compound & symmetry & case & method & remark & result & expt. \\
\hline
ordered Ga$_{0.5}$In$_{0.5}$N & P3m1, trigonal & - & PBEsol & without LO-TO splitting & highest-frequency Γ mode without LO–TO splitting 647 cm⁻¹ & - \\
2H-gallium phosphide & - & - & GLLB-SC & - & calculated lowest direct bandgap 2.267 eV & GaP (wurtzite, P63mc): band gap 2.13 eV (nanostructure, 4 K) \\
Co2 Mo1 Ru1 & P4/mmm, tetragonal & - & PBEsol & - & cell volume per atom 12.1 Å³ per atom & - \\
Sc3AlN4 & R-3m & - & PBEsol & - & cell volume per atom 10.5 Å³ per atom & - \\
Na3As-type sodium antimonide & - & - & PBEsol & without LO-TO splitting & highest-frequency Γ mode without LO–TO splitting 204 cm⁻¹ & - \\
Al2 Cu1 Rh1 & P3m1, trigonal & constrained to the AgCuAl$_2$ lattice & WC & doubtful & density of states within about 0.2 eV of the Fermi energy 0.518 states/eV per atom & - \\
half-Heusler ZrNiGe & F-43m & - & PBEsol & - & ΔE$_f$ -0.84 eV per atom & - \\
rock-salt BaS & Fm-3m & +2.4% biaxial strain in the (001) plane & PBE & - & E$_{strain}$ 10.53 meV atom⁻¹; average in-plane stress (tensile positive) 2.052 GPa & - \\
wurtzite zinc sulphide & - & (11$\bar{2}$0) in-plane biaxial strain of -2% & rev-vdW-DF2 & - & conduction-band effective mass 0.18 m0 & unstrained ZnS (P63mc): electron mass 0.28 m_e (experimental value quoted from Madelung's 1992 compilation) \\
Ge1 Mo1 W1 & R3m, rhombohedral & - & PBEsol & without LO-TO splitting & highest-frequency Γ mode without LO–TO splitting 243 cm⁻¹ & - \\
Hf1 Mo1 N1 & P3m1, trigonal & - & PET-OMAD-S (machine-learned potential) & - & elastic stiffness coefficient c$_{44}$ 67.91 GPa; Poisson's ratio ν$_H$ in the Hill approximation 0.323; isotropic aggregate V$_P$ 5.427 km/s; polycrystalline shear wave velocity 2.775 km/s; elastic Debye temperature θ$_D$ 390.1 K & - \\
L12 trinickel silicide & - & -0.8% axial strain in the [111] direction & PBEsol & doubtful & phonon-limited in-plane resistivity ρ$_{ab}$ at 300 K 36.35 micro-ohm cm; c-axis electron-phonon resistivity at 300 K 35.36 micro-ohm cm; λ$_e$-ph 0.109; mean free path l$_e$ of conduction electrons at 300 K 10.83 nm & unstrained Ni3Si (Pm-3m): resistivity 80 μΩ cm (295 K, lower end of the range 80–90 quoted in a review's table), resistivity 90 μΩ cm (295 K, upper end of the range 80–90 quoted in a review's table) \\
Cu2 Ni1 Pt1 & I4/mmm, tetragonal & - & r2SCAN & - & lowest zone-centre optic mode frequency (negative when imaginary) 142.2 cm⁻¹ & - \\
L21 HfCu$_2$Al & - & - & PBEsol & - & incompressibility 147 GPa & - \\
Heusler MgNi$_2$In & - & - & PBEsol & - & volumetric mass density 7.513 g/cm^3; average nearest-neighbor distance ⟨d$_{NN}$⟩ 2.641 Å; a 6.098 Å; average Ni-site bond length (8 nearest neighbors) 2.641 Å & a = 6.167 Å (Cu2MnAl type) \\
Cd1 Ge1 La1 & P6$_3$mc, hexagonal & - & PBEsol & - & density of states within about 0.2 eV of the Fermi energy 0.815 states/eV per atom; G$_{Hill}$ 39.92 GPa; isotropic Young's modulus in the Voigt–Reuss–Hill (VRH) scheme 100.1 GPa; elastic stiffness coefficient c$_{11}$ 148.0 GPa; elastic stiffness coefficient c$_{12}$ 47.01 GPa; elastic stiffness coefficient c$_{13}$ 50.37 GPa & - \\
ordered Sc$_{0.5}$Al$_{0.5}$N & P$\bar{4}$m2, tetragonal & (001) in-plane biaxial strain of -1% & PBEsol & - & G$_{Hill}$ 55.32 GPa; isotropic Young's modulus in the Voigt–Reuss–Hill (VRH) scheme 150.1 GPa; elastic stiffness coefficient c$_{11}$ 306.9 GPa; elastic stiffness coefficient c$_{12}$ 63.89 GPa; elastic stiffness coefficient c$_{13}$ 145.4 GPa & - \\
beta-sodium azide & - & (0001) in-plane biaxial strain of -0.8% & PBEsol & without LO-TO splitting & highest-frequency Γ mode without LO–TO splitting 2256 cm⁻¹ & - \\
rhombohedral perovskite lanthanum gallate & - & - & HSE06@PBE & - & calculated lowest direct bandgap 5.362 eV & LaGaO3 (orthorhombic perovskite, Pnma): band gap 4.4 eV \\
shandite-type Ni3Sn2S2 & R-3m & - & r2SCAN & - & cell volume per atom 16.3 Å³ per atom & volume 16.19 Å³/atom (diffraction) \\
tetragonal yttrium dicarbide & I4/mmm, tetragonal & -3% axial strain in the [001] direction & r2SCAN & - & density of states within about 0.2 eV of the Fermi energy 0.231 states/eV per atom; ⟨v$_F$⟩ 10.09 10⁵ m/s; Drude ħω_p (rms average over x, y and z) 7.168 eV; ab-plane unscreened plasma frequency 6.444 eV; bare c-axis plasma frequency ω$_p$,c 8.431 eV; ρ$_{0λ}$ averaged over transport directions 10.35 10⁻¹⁶ Ω m² & - \\
Ta2NbCN2 & P3m1 & - & PBEsol & without LO-TO splitting & highest-frequency Γ mode without LO–TO splitting 682 cm⁻¹ & - \\
lithium antimonide & Fm$\bar{3}$m, cubic & (001) in-plane biaxial strain of +1.6% & GW (G0W0 from LDA) & - & calculated E$_{gap}$ 1.25 eV & unstrained Li3Sb (β, Fm-3m): band gap 1.25 eV \\
löllingite (iron diarsenide) & - & -3% axial strain in the [100] direction & r2SCAN & - & conduction-band effective mass 1.62 m0 & - \\